Calculated properties

| compound | space group | system | theory | remark | result | experiment |
|---|---|---|---|---|---|---|
| Pd₇In | Fm3̄m, #225 | Pb at the In position, 1 in 4 | r2SCAN | - | substitution energy E_sub 0.7 eV | - |
| Ti₄MoWP₄ | P4/m, #83 | - | MS2 | doubtful: it includes the strain energy of another functional's geometry | formation enthalpy -0.9 eV per atom | - |
| Co₃Si | P6₃/mmc, #194 | - | HSE06 | - | near-Fermi-level density of states (DOS, window half-width ≈ 0.4 eV) 0.502 states/eV per atom | - |
| NiTeS₂(112̄0) surface | R3̄m, #166 | 6.8 Å film | LDA | - | near-Fermi-level density of states (DOS, window half-width ≈ 0.2 eV) 0.695 states/eV per atom | - |
| Nb5WMn4 | P4/mmm | - | HSE06 | - | near-Fermi-level density of states (DOS, window half-width ≈ 0.2 eV) 0.383 states/eV per atom | - |
| PtPd | P6̄m2, #187 | neutral Pd vacancy, 36-atom cell | r2SCAN | - | mean outward relaxation of the nearest neighbours around the defect -0.055 angstrom; maximum atomic displacement in the host lattice 0.073 angstrom | - |
| Ba₂SbSnP(100) surface | P2₁/m, #11 | 7.4 Å film | PBEsol | - | ionization potential (IP) 3.0 eV | - |
| Sn3Ge3N8 | Imm2 | - | PBEsol | - | directionally averaged hole effective mass (harmonic mean) 0.756 m_0; arithmetic mean of the Voigt and Reuss shear moduli 116.1 GPa; VRH Young's modulus 290.7 GPa; Hill-averaged Poisson ratio 0.253; Vickers hardness predicted by an empirical model 17.53 GPa; longitudinal acoustic velocity (polycrystalline average) 7.072 km/s | - |
| Sc2Rh5B2Si | P4/mbm | - | HSE06 | - | near-Fermi-level density of states (DOS, window half-width ≈ 0.4 eV) 0.177 states/eV per atom | - |
| Sr₂Au | Pnnm, #58 | neutral Sr vacancy, 24-atom cell, Au-rich | r2SCAN | - | energy of formation 1.0 eV | - |
| Pt₃TaTeSe₇ | Pm, #6 | atomically thin sheet, 1 layer | HSE06+D3(BJ) | - | theoretical bandgap energy 0.0 eV | - |
| BaLa₅S₈ | I4̄, #82 | neutral Ba on the La site (site 1 of 2), 28-atom cell, from the pure elements | PBEsol | - | energy of formation 0.1 eV | - |
| Sr₃Ca₃Sn₂Si | P6̄2c, #190 | - | GAM | - | theoretical bandgap energy 0.0 eV | - |
| Ag2CdSiS4 | Pmn21 | Pb substituting for Ag, 1 in 8 | HSE06 | - | theoretical largest eigenvalue gap in the neighborhood of the Fermi level 2.094 eV; theoretical HOMO-LUMO gap 0.000 eV | undoped Ag2CdSiS4 (Pmn21): band gap = 2.56 eV (powder, diffuse reflectance) |
| HfMo₂O₈ | P3̄m1, #164 | atomically thin sheet, 1 layer | r2SCAN+rVV10 | - | CBM depth below vacuum 5.3 eV | - |
| triclinic CaSi₂O₅ | - | Bi at the Si position (site 2 of 5), 1 in 8 | HSE06 | - | theoretical largest eigenvalue gap in the neighborhood of the Fermi level 4.479 eV; theoretical HOMO-LUMO gap 1.082 eV; net spin magnetization integrated over the cell 1 Bohr magnetons; largest atomic spin magnetic moment 0.176 Bohr magnetons | - |
| W₂S₂SeTe | P3m1, #156 | I at the Te position (site 2 of 2), 1 in 6 | PET-OMat-S (machine-learned potential) | doubtful: it includes the strain energy of another functional's geometry | substitution energy E_sub 0.9 eV | - |
| Cs₂SnZn₂Te₄ | C2/m, #12 | - | LDA | - | theoretical bandgap energy 0.4 eV | - |
| LaScGa₆ | P4/mmm, #123 | neutral Sc vacancy, 32-atom cell, from the pure elements | PBEsol | - | energy of formation 2.6 eV | - |
| PtNb2Se6 | C2/m | - | rVV10 | - | formation enthalpy -0.7 eV per atom | - |
| MgZnS₂(112̄0) surface | P3m1, #156 | 7.8 Å film | HSE06 | - | theoretical bandgap energy 4.1 eV | - |
| InGa₅AlAs₇ | R3m, #160 | neutral Ga vacancy (site 1 of 5), 42-atom cell | r2SCAN | doubtful: the moment doesn't fit the electron count, so bands are partly filled on this k-mesh | net spin magnetization integrated over the cell 1.632 Bohr magnetons; largest atomic spin magnetic moment 0.225 Bohr magnetons | - |
| L12 AuCu3 | Pm-3m | - | LDA | - | near-Fermi-level density of states (DOS, window half-width ≈ 0.4 eV) 0.288 states/eV per atom | - |
| PtSbAs(001) surface | P2₁/c, #14 | 12.5 Å film | r2SCAN | - | theoretical bandgap energy 0.0 eV | - |